Computed values

formula; space group; system; expt.; functional; remark; result
ordered PbMg₀.₅Zn₀.₅Se₂; Pmmm, no. 47; -; -; SevenNet-0 (machine-learned potential); -; average volume per atom 25 A^3/atom
Cu₄Ag₃Pt; Pmm2, no. 25; biaxial ε_∥ = +0.75%, (010) plane; -; DFT (PBEsol); -; "DOS within ~0.2 eV of E_F 0.250 states/eV per atom; E(ε) − E(0) 0.729 meV/atom; average in-plane stress (tensile positive) 1.089 GPa"
ordered Sr₁.₅Ca₁.₅Sn₅; C2, no. 5; -; -; DFT (r2SCAN); -; "unit-cell edge length a 8.494 Å; cell length b 10.55 Å; length of lattice vector c 10.79 Å; ρ_calc 5.395 g/cm^3; nearest-neighbor distance averaged over all atoms 3.133 Å; lattice parameter β (conventional cell) 90.33 °"
IrSc₃O₆; R-3, no. 148; -; -; hybrid DFT (HSE06); -; theoretical direct band gap 3.866 eV
BiScS₃; R3c, no. 161; -; -; PET-OMAD-S (machine-learned potential); -; bulk modulus 64 GPa
ScAuTe₂; I-42d, no. 122; -; -; hybrid DFT (HSE06); -; theoretical band gap E_g 1.8 eV
RhFe7; Fm-3m; on the lattice of RhNi7; -; DFT (r2SCAN); -; "DOS within ~0.2 eV of E_F 0.800 states/eV per atom; spin polarization around the Fermi energy -65.39 %; largest local spin magnetic moment μ_spin 2.849 Bohr magnetons"
Fr₂AsOF₅; I4mm, no. 107; -; -; DFT (r2SCAN); doubtful; direction-averaged hole mass m_h (harmonic mean) 2.831 m₀
CrSnO2; P63/mmc; spins up-up-down-down; -; MS0; -; "largest local spin magnetic moment μ_spin 2.864 Bohr magnetons; total energy with respect to the solution started from parallel spins 0.865 meV per Cr atom"
UCu2Si2; I4/mmm; -; volume 15.75 Å³/atom (diffraction); DFT (PBEsol); -; average volume per atom 15 A^3/atom
PdHfAs; P-62m, no. 189; -; -; DFT (r2SCAN); -; DOS within ~0.2 eV of E_F 0.577 states/eV per atom
Hf3Br2Cl4; P3m1; -; -; BEEF-vdW; -; theoretical band gap E_g 0.5 eV
SnGeSi4C4; Cm; at 12 GPa; -; DFT (r2SCAN); -; average volume per atom 12 A^3/atom
Li3CrH6; C2/m; -; -; GAM; -; E_form 0.0 eV atom⁻¹
AlAuS₂; P4₂/m, no. 84; -; -; DFT (PBEsol); doubtful: it relaxed to a cell whose proportions differ from the given one's by over 8%; "lowest q = 0 optical phonon frequency ν_opt (minus sign if imaginary) 49.18 cm^-1; ε_∞ (isotropic average) 4.889; mean long-wavelength refractive index 2.211; optical anisotropy Δn (n_e − n_o) 0.051"
BaZn2As2; P-3m1; -2% biaxial strain in the (0001) plane; -; DFT (r2SCAN); -; relative change in the (0001) interplanar spacing 1.052 %
Ti₃Se; Cmcm, no. 63; -; -; MACE-MPA-0 (machine-learned potential); -; E_form -0.6 eV atom⁻¹
AgCo₂Hf₂; P4/mbm, no. 127; -; -; DFT (PBEsol); -; bulk modulus 162 GPa
Ba3ZnSe4; R-3c; -0.8% uniaxial strain along [0001]; -; hybrid DFT (HSE06); -; "photon energy at which the absorption coefficient reaches 10 μm⁻¹ 3.524 eV; reflectance at 589 nm 16.50 %; refractive index at a wavelength of 589 nm 2.368; k (589 nm) 0.000; refractive index at a wavelength of 193 nm 2.425; k (193 nm) 1.838"
Li6Cu2In; Immm; -; -; r²SCAN+rVV10; -; DOS within ~0.2 eV of E_F 0.336 states/eV per atom
ZrTi2PdNi3P4; Pm; -; -; DFT (r2SCAN); -; "unit-cell edge length a 6.182 Å; cell length b 3.640 Å; length of lattice vector c 6.930 Å; ρ_calc 6.320 g/cm^3; nearest-neighbor distance averaged over all atoms 2.334 Å; lattice parameter β (conventional cell) 91.11 °"
C₁₂H₁₀AgN₁₂; P-1, no. 2; -; -; DFT (LDA); doubtful: it includes the strain energy of another functional's geometry; E_form 0.0 eV atom⁻¹
C₄H₂₀B₄Cl₂N₂O₆; P-1, no. 2; +0.8% uniaxial strain parallel to [010]; -; DD-RSH-CAM; -; theoretical direct band gap 8.345 eV
ordered GaSe₀.₅S₀.₅; R3m, no. 160; -; -; DFT (LDA); -; lowest q = 0 optical phonon frequency ν_opt (minus sign if imaginary) 63.76 cm^-1
Sn₂Hf₆As; P-62m, no. 189; -; -; HISS+SOC; -; DOS within ~0.2 eV of E_F 0.264 states/eV per atom
Zr3Ni4Sb2As2; I-42m; -; -; mBEEF; doubtful: it includes the strain energy of another functional's geometry; E_form -0.8 eV atom⁻¹
CoSrNaH₆; F-43m, no. 216; -; -; DFT (PBEsol); -; E_form -0.5 eV atom⁻¹
ZrTaCr₂C₄; P2/m, no. 10; lattice parameters set to Cr₂TaNbC₄ values; -; DFT (PBEsol); -; "DOS within ~0.2 eV of E_F 0.710 states/eV per atom; spin polarization around the Fermi energy 44.31 %; G_VRH 168.1 GPa; E_Hill 424.4 GPa; largest local spin magnetic moment μ_spin 1.326 Bohr magnetons; ν (Hill average) 0.262"
Ga₃Zn₄AgY₂; P-4m2, no. 115; -; -; OFR2; doubtful: it includes the strain energy of another functional's geometry; E_form -0.4 eV atom⁻¹
anorpiment (arsenic trisulfide); -; at 2 GPa; -; HSE06+D3(BJ); -; CBM effective mass 0.62 m₀
CoFe₂B₂; Immm, no. 71; at 5 GPa; -; DFT (PBEsol); -; average volume per atom 8 A^3/atom
VS2; Pa-3; spins parallel; -; sX-LDA; -; magnetic moment per atom 1.0 μB/atom